Computed values

We ran DFT-HSE06 on Mg2GeO4 in Imma and found that its computed band gap is 4.97 eV. Experimentally, Mg2GeO4 (spinel, Fd-3m) has an optical gap of 5.1 eV (film, spectroscopic ellipsometry).

We ran evGW0 on Na2TiO3 in C2/m and found that its computed band gap is 6.04 eV.

When AlSrSiH in P3m1, trigonal is calculated with DD-r²SCANH with spin-orbit coupling, the computed band gap is 1.23 eV. Experiment gives it an optical gap of 0.63 eV (at an unstated temperature, by optical absorption).

When Th2Pd3Ge4 in Cmcm is calculated with DFT-r2SCAN, the computed band gap is 0.00 eV.

We ran DFT-r2SCAN on Hg$_3$Th in Fm$\bar{3}$m, cubic and found that its computed band gap is 0.00 eV.

When SnPtCe in F$\bar{4}$3m, cubic is calculated with DFT-r2SCAN, the computed band gap is 0.16 eV.

We ran DFT-r2SCAN on GaMg$_2$RbF$_6$ in R3m, rhombohedral and found that its computed band gap is 5.06 eV.

We ran GW (G₀W₀@r²SCAN) on Pb$_2$BaF$_6$ in Immm, orthorhombic (start: r²SCAN) and found that its computed band gap is 7.16 eV.

When BiTaO$_4$ (bismuth tantalate) in Cmc2$_1$, orthorhombic is calculated with DFT-HSE06, the computed band gap is 4.19 eV. In the lab, BiTaO4 (P-1) shows a band gap of 2.77 eV (powder, UV-visible diffuse reflectance).

When Hg3ScOF7 in P3m1 is calculated with r²SCAN+D4, the computed band gap is 1.74 eV.

We ran DD-RSH-CAM with spin-orbit coupling on VNb$_3$B$_4$O$_{16}$ in P$\bar{4}$m2, tetragonal and found that its computed band gap is 3.12 eV.

We ran DD-r²SCANH with spin-orbit coupling on LaCsO$_2$ in P6$_3$/mmc, hexagonal and found that its computed band gap is 5.29 eV.

When Sr3ZnTa2O9 in P-3m1 is calculated with DFT-HSE06, the computed band gap is 5.00 eV.

We ran r²SCAN+rVV10 on NaCuZnTe2 in P3m1 and found that its computed band gap is 0.58 eV.

We ran DFT-HSE06 on IrSn$_3$PO$_4$ in R3, rhombohedral and found that its computed band gap is 1.85 eV.

When SnRb$_2$As$_2$ in Ibam, orthorhombic is calculated with DFT-HSE06, the computed band gap is 1.58 eV.